θ-iron carbide, +2% uniaxial strain along [001]; DFT-LDA; total magnetic moment per atom: 1.48 μB per atom; vs experiment: unstrained Fe3C (cementite, Pnma): saturation moment per atom 1.2 μB (291 K, average per Fe atom at 18 C)
CoNi3Ge2Si2 (space group Pm), +1.5% biaxial strain in the (001) plane; r2SCAN meta-GGA; D(E) averaged from about 0.2 eV below to about 0.2 eV above E$_{F}$: 0.273 states/eV per atom
Mo2SSe3, sheet, -1.5% biaxial strain in its plane; r2SCAN meta-GGA; hole eff. mass (directional harmonic avg.): 0.631 m_e; strain energy: 7.217 meV per atom; average in-plane stress (tensile positive): -2.419 N/m
tetragonal Mn$_{2}$AsCl (space group P4mm), +2.4% biaxial strain in the (001) plane; HSEsol; largest atomic spin magnetic moment: 4.221 Bohr magnetons
rhombohedral ordered Cs$_{2}$Hf$_{0.5}$Ti$_{0.5}$Cl$_{6}$ (space group R-3m); PET-OMat-S (machine-learned potential); enthalpy of formation: -2.14 eV per atom
monoclinic ordered Mg$_{0.25}$Cd$_{0.75}$S$_{0.375}$Se$_{0.625}$ (space group Cm); MACE-MPA-0 (machine-learned potential); V/N: 28.0 Å3/atom
Mg7Ta (space group Fm-3m), +1% uniaxial strain along [001]; MACE-MPA-0 (machine-learned potential); V/N: 21.1 Å3/atom
CsLiCrO4 (space group F-43m), -1.5% biaxial strain in the (111) plane; DFT (PBE); electron band mass: 3.55 m_e
SOD-magnesium oxide; PET-MAD-S 1.6+D3(BJ) (machine-learned potential); total energy with respect to the NaCl-type structure: 257.9 meV per atom
GeFe2O4 (space group Fd-3m); DFT (PBEsol); V/N: 10.4 Å3/atom; vs experiment: volume 10.63 Å³/atom (diffraction)
HfTiSe4 (space group R-3m); DFT (PBE); D(E) averaged from about 0.2 eV below to about 0.2 eV above E$_{F}$: 0.534 states/eV per atom
trigonal ZrWS$_{3}$Se (space group P3m1); rev-vdW-DF2; enthalpy of formation: -1.03 eV per atom
orthorhombic Ni$_{5}$Pt$_{3}$CoFe$_{3}$ (space group Pmm2); DFT-LDA; total magnetic moment per atom: 1.19 μB per atom
zinc-blende cadmium sulfide (space group F-43m); GW (G0W0@PBE); calculated direct band gap: 1.929 eV; vs experiment: band gap 2.42 eV (sphalerite, 298 K)
MgZnSSe (space group P3m1), +3% biaxial strain in the (0001) plane; GW (G0W0@PBE); calculated bandgap energy: 2.66 eV
fluorite-type nickel disilicide; GFN1-xTB (tight binding); lowest Γ-point phonon frequency excluding acoustic modes (imaginary reported as negative): 175.7 cm^-1